Computed values

Calculations on CuFeSe2 [P-42m] with DFT (LDA) yield a spin moment of Fe of 2.14 μB.
Calculations on cubic iron disulphide with hybrid DFT (HSE06) yield a spin moment of Fe of 0.00 μB.
With B3LYP, we obtain for frohbergite (iron ditelluride) a spin moment of Fe of 0.00 μB.
With r²SCAN+rVV10, we obtain for D03 triiron silicide a spin moment of Fe of 2.64 μB. In the lab, Fe3Si (Fm-3m) shows an ordered moment of 2.2 μB (D0_3 (AlFe3 type), for Fe, 0 K, C site).
Calculations on Fe3P [I-4] with HSEsol yield a spin moment of Fe of 3.01 μB. In experiments on Fe3P (I-4), the ordered moment is 1.83 μB (for Fe, neutron diffraction).
Calculations on Heusler Fe<sub>2</sub>MnSi with revPBE yield a spin moment of Fe of 0.61 μB and a spin moment of Mn of 2.51 μB. In the lab, it shows an ordered moment of 2.3 μB (L2_1 full Heusler, for Mn, neutron diffraction).
With hybrid DFT (HSE06), we obtain for hercynite (ferrous aluminate) a spin moment of Fe of 3.31 μB.
With revPBE, we obtain for terbium orthoferrite [#62] (remark: 4f moments left out) a spin moment of Fe of 3.59 μB. When TbFeO3 (Pnma) is measured, the ordered moment is 4.8 μB (for Fe, 1.5 K, neutron diffraction).
Calculations on strontium hexaferrite (SrM) with rVV10 yield a spin moment of Fe of 3.15 μB and a spin moment of O of 0.10 μB.
Calculations on inverse Heusler Fe<sub>2</sub>CoSi with rev-vdW-DF2 yield a spin moment of Fe of 2.62 μB and a spin moment of Co of 1.04 μB.
Calculations on Fe2BP3O12 [P63/m] with r²SCAN+D3 (remark: D3 may have made this false) yield a spin moment of Fe of 3.92 μB.
With vdW-DF3-opt2, we obtain for diiron phosphide [#189] a spin moment of Fe of 1.77 μB. As measured, it has an ordered moment of 2.2 μB (for Fe, the largest, at the site with five P neighbours, by neutron diffraction).